First-principles data

Q: What does r2SCAN give for Mo incorporated on the vanadium sublattice (15-fold site) in rhombohedral V-Cr compound V$_{6}$Cr$_{7}$ [R$\bar{3}$m, no. 166] (1 in every 24 substituted)?
A: The lattice constant a is 4.698 Å, the lattice constant c is 25.66 Å, the mean distance from the doped site to its 15 nearest neighbours is 2.815 Å and the change in volume per atom is 0.288 %.

Q: What does r2SCAN give for Sc incorporated on the Mo sublattice in trigonal molybdenum mononitride (MoN) [P3m1, no. 156] (1 in every 18 substituted)?
A: The lattice constant a is 2.870 Å, the lattice constant c is 2.836 Å, the mean distance from the doped site to its 6 nearest neighbours is 2.211 Å and the change in volume per atom is 0.374 %.

Task: estimate the r2SCAN result for AuSn2Sb [R3m].
Answer: lattice constant a 4.223 Å, lattice constant c 20.56 Å, density 8.725 g/cm³, mean distance to the nearest neighbour 2.903 Å and shortest distance between two atoms 2.828 Å

Q: What does HSE06 give for Ta incorporated on the Hf sublattice (site 1 of 2) in monoclinic strontium calcium hafnium oxide Sr$_{3}$CaHf$_{4}$O$_{12}$ [Pm, no. 6] (1 in every 8 substituted)?
A: The lattice constant a is 5.722 Å, the lattice constant b is 8.105 Å, the lattice constant c is 5.760 Å, the mean distance from the doped site to its 6 nearest neighbours is 2.055 Å and the change in volume per atom is -0.548 %.

Task: estimate the PBEsol result for orthorhombic calcium gallium aluminum sulfide CaGaAlS$_{4}$ [Cmcm, no. 63].
Answer: lattice constant a 7.478 Å, lattice constant b 11.27 Å and lattice constant c 7.431 Å

Task: estimate the r2SCAN result for VWRu [P4/nmm].
Answer: lattice constant a 3.047 Å, lattice constant c 9.281 Å, density 12.94 g/cm³, mean distance to the nearest neighbour 2.575 Å and shortest distance between two atoms 2.529 Å

Q: What does r2SCAN give for orthorhombic magnesium hafnium oxide MgHf$_{2}$O$_{5}$ [Cmcm, no. 63]?
A: The lattice constant a is 3.939 Å, the lattice constant b is 10.26 Å, the lattice constant c is 10.36 Å, the density is 7.315 g/cm³, the mean distance to the nearest neighbour is 2.008 Å and the mean distance from Mg to its 6 nearest neighbours is 2.140 Å.

Q: What does r2SCAN give for Ti substituting for Zr in Sr2ZrAlO6 [Fm-3m] (1 in 4)?
A: The lattice constant a is 7.881 Å, the mean distance from the doped site to its 6 nearest neighbours is 1.965 Å and the change in volume per atom is -1.887 %.

Q: What does r2SCAN give for monoclinic InAl$_{3}$N$_{3}$P [Pm, no. 6]?
A: The lattice constant a is 5.582 Å, the lattice constant b is 3.366 Å and the lattice constant c is 5.842 Å.

Task: estimate the r2SCAN result for Zn incorporated on the Pd sublattice in tetragonal lanthanum cobalt palladium carbide La$_{2}$CoPdC [P4/mmm, no. 123] (1 in every 6 substituted).
Answer: lattice constant a 5.325 Å, lattice constant c 3.603 Å, mean distance from the doped site to its 22 nearest neighbours 3.706 Å and change in volume per atom 0.439 %

Q: What does PBEsol give for Ru incorporated on the Fe sublattice (next to 6 Fe, 2 Ni and 4 Pt) in tetragonal Fe-Pt-Ni compound Fe$_{3}$Pt$_{2}$Ni$_{3}$ [P4mm, no. 99] (1 in every 12 substituted)?
A: The lattice constant a is 3.629 Å, the lattice constant c is 7.360 Å, the mean distance from the doped site to its 12 nearest neighbours is 2.606 Å and the change in volume per atom is 0.500 %.

Task: estimate the r2SCAN result for tetragonal iron aluminum silicide Fe$_{14}$AlSi [P4/mmm, no. 123].
Answer: lattice constant a 5.753 Å and lattice constant c 5.667 Å

Task: estimate the r2SCAN result for W incorporated on the Ti sublattice in tetragonal strontium titanium trioxide (1 in every 8 substituted).
Answer: lattice constant a 5.534 Å, lattice constant c 7.854 Å, mean distance from the doped site to its 6 nearest neighbours 1.934 Å and change in volume per atom 0.936 %

Q: What does PBEsol give for orthorhombic copper nickel iridium sulfide CuNiIrS$_{4}$ [Imma, no. 74]?
A: The lattice constant a is 6.746 Å, the lattice constant b is 6.900 Å and the lattice constant c is 9.576 Å.

Experiment gives YMo6S8 (R-3) a = 9.08, c = 11.25 Å (rhombohedral, hexagonal axes).
Task: estimate the r2SCAN result for Chevrel-phase YMo6S8 [R-3].
Answer: lattice constant a 9.143 Å and lattice constant c 11.32 Å

Q: What does r2SCAN give for Zr2Ta4C5Si [Pm]?
A: The lattice constant a is 5.619 Å, the lattice constant b is 3.211 Å and the lattice constant c is 8.642 Å.

Task: estimate the r2SCAN result for Ta incorporated on the Pd sublattice in B2 PdCu (1 in every 16 substituted).
Answer: lattice constant a 2.984 Å, mean distance from the doped site to its 8 nearest neighbours 2.620 Å and change in volume per atom 0.396 %

Task: estimate the HSE06 result for Mg incorporated on the P sublattice in a sheet of AgP$_{2}$VS$_{6}$ (1 in every 4 substituted) (remark: not the ground state).
Answer: lattice constant a 6.085 Å, lattice constant b 10.96 Å, height between the outermost atoms 4.399 Å, mean distance from the doped site to its 4 nearest neighbours 2.456 Å and change in area per atom 3.771 %

Task: estimate the HSE06 result for Ru incorporated on the Si sublattice in orthorhombic Si$_{2}$CN$_{4}$ [Aea2, no. 41] (1 in every 8 substituted).
Answer: lattice constant a 7.236 Å, lattice constant b 5.550 Å, lattice constant c 4.896 Å, mean distance from the doped site to its 4 nearest neighbours 1.925 Å and change in volume per atom -0.251 %

Task: estimate the r2SCAN result for Ti substituting for Cr in MnZnCr4S8 [I-4m2] (1 in 8).
Answer: lattice constant a 7.124 Å, lattice constant c 10.06 Å, mean distance from the doped site to its 6 nearest neighbours 2.470 Å and change in volume per atom 0.770 %

As measured, La3Cu4P4O2 (I4/mmm) has a = 4.033, c = 26.765 Å.
Task: estimate the r2SCAN result for tetragonal La$_{3}$Cu$_{4}$P$_{4}$O$_{2}$ [I4/mmm, no. 139].
Answer: lattice constant a 4.040 Å and lattice constant c 26.93 Å

Task: estimate the PBEsol result for a film, in (11$\bar{2}$0) orientation, of Ca-La-Ir compound CaLa$_{2}$Ir (~8 Å thick, indexed on the ordered crystal's axes).
Answer: lattice constant a 7.164 Å, lattice constant b 9.963 Å, mean distance to the nearest neighbour 2.982 Å and height between the outermost atoms 6.105 Å

Q: What does PBEsol give for Ag substituting for Ti in TiS2 [I41/amd] (1 in 8)?
A: The lattice constant a is 6.840 Å, the lattice constant c is 9.666 Å, the mean distance from the doped site to its 6 nearest neighbours is 2.512 Å and the change in volume per atom is 1.643 %.

Task: estimate the r2SCAN result for monoclinic titanium ruthenium oxide TiRu$_{3}$O$_{8}$ [P2/m, no. 10].
Answer: lattice constant a 4.533 Å, lattice constant b 3.068 Å and lattice constant c 9.013 Å

Task: estimate the r2SCAN result for Ca3Au2Ga7 [C2/m].
Answer: lattice constant a 9.641 Å, lattice constant b 5.584 Å and lattice constant c 9.325 Å

Task: estimate the r2SCAN result for Sb incorporated on the Mo sublattice (site 1 of 3) in rhombohedral tungsten molybdenum nitride WMo$_{5}$N$_{6}$ [R32, no. 155] (1 in every 20 substituted).
Answer: lattice constant a 4.970 Å, lattice constant c 17.36 Å, mean distance from the doped site to its 6 nearest neighbours 2.382 Å and change in volume per atom 2.193 %

Q: What does HSE06 give for trigonal cesium strontium bismuth bromide CsSrBiBr$_{6}$ [P312, no. 149]?
A: The lattice constant a is 7.759 Å and the lattice constant c is 7.937 Å.

Task: estimate the r2SCAN result for tetragonal Hf-Cu compound HfCu$_{2}$ [I4/mmm, no. 139].
Answer: lattice constant a 3.255 Å, lattice constant c 8.371 Å, density 11.44 g/cm³, mean distance to the nearest neighbour 2.628 Å and shortest distance between two atoms 2.595 Å

Task: estimate the r2SCAN result for rhombohedral iron zinc tin oxide FeZnSn$_{2}$O$_{6}$ [R3, no. 146].
Answer: lattice constant a 5.318 Å and lattice constant c 14.12 Å

Task: estimate the HSE06 result for Hg incorporated on the Ag sublattice in monoclinic potassium gold silver oxide K$_{2}$AuAgO$_{4}$ [Pm, no. 6] (1 in every 4 substituted).
Answer: lattice constant a 5.979 Å, lattice constant b 4.346 Å, lattice constant c 12.11 Å, mean distance from the doped site to its 4 nearest neighbours 2.105 Å and change in volume per atom 0.870 %

Q: What does r2SCAN give for Ti incorporated on the Ni sublattice in CuAl2-type Ta$_{2}$Ni [I4/mcm, no. 140] (1 in every 8 substituted)?
A: The lattice constant a is 6.232 Å, the lattice constant c is 4.871 Å, the mean distance from the doped site to its 10 nearest neighbours is 2.674 Å and the change in volume per atom is 2.019 %.

Q: What does r2SCAN give for Cd incorporated on the Al sublattice in hexagonal tantalum aluminum carbide Ta$_{4}$AlC$_{3}$ [P6$_{3}$/mmc, no. 194] (25% Cd doping)?
A: The lattice constant a is 3.127 Å, the lattice constant c is 24.38 Å, the mean distance from the doped site to its 12 nearest neighbours is 3.091 Å and the change in volume per atom is 0.952 %.